Simulation summary

Compound & Symmetry & Method & Shear modulus [GPa] & Young's modulus [GPa] & observed \\
\hline
Mn2 O12 Sn1 Ti3 & P-42_1m & r2SCAN & 116 & 299 & - \\
Hf2 Se6 Zr1 & P-3m1 & r²SCAN+D4 & 16 & 42 & - \\
Al5 Si1 Ti2 & P-4m2 & r2SCAN & 105 & 245 & - \\
Ga14 Ge10 N32 Zn7 & Pm & r2SCAN & 105 & 265 & - \\
Bi7 In1 S12 & Pm & r²SCAN+rVV10 & 15 & 39 & - \\
Lu2 Te3 & Fddd & r²SCAN+D4 & 26 & 64 & - \\
Cs1 Nb1 O6 Te1 & Imma & r2SCAN & 93 & 224 & - \\
ordered Cd0.5Zn0.5P2 & Pc & r2SCAN & 37 & 95 & - \\
B6 Dy5 Mo1 O18 & P-3 & r2SCAN & 61 & 161 & - \\
Al7 P8 Sc1 & P3m1 & r2SCAN & 39 & 102 & - \\
AlTaO4 & I-4m2 & r2SCAN & 79 & 208 & - \\
Ba1 La3 Sr2 Te6 & P-4m2 & r²SCAN+rVV10 & 25 & 64 & - \\
Be2 Co1 & Cmmm & r2SCAN & 115 & 276 & - \\
As1 F2 La2 & P-3m1 & r2SCAN & 39 & 101 & - \\
Ag2 Cl2 Pt2 Sb4 Sr5 & R-3m & r²SCAN+rVV10 & 25 & 64 & - \\
Sc9B6N4H4 & P3m1 & r2SCAN & 137 & 316 & - \\
L12 ScIr3 & Pm-3m & r2SCAN & 121 & 316 & - \\
Ca4LaPd15 & P4/mmm & r2SCAN & 36 & 98 & - \\
Hf1 O3 Sn1 & R-3 & r²SCAN+rVV10 & 25 & 63 & - \\
F5 K1 Mg12 O10 & P4/mmm & r2SCAN & 91 & 221 & - \\
N1 Nb1 & Pm-3m & r2SCAN & 52 & 147 & N1 Nb1 (hexagonal epsilon, P63/mmc): shear modulus = 201 GPa (ceramic, 300 K, ultrasonic measurements); N1 Nb1 (hexagonal): Young's modulus = 480 GPa \\
Al1 Li1 Nb1 Sc1 & F-43m & r2SCAN & 36 & 94 & - \\
Co2 Cu1 In1 S4 & I-42m & r2SCAN & 32 & 83 & - \\
Ho1 P2 Rh2 & P-3m1 & r2SCAN & 68 & 177 & - \\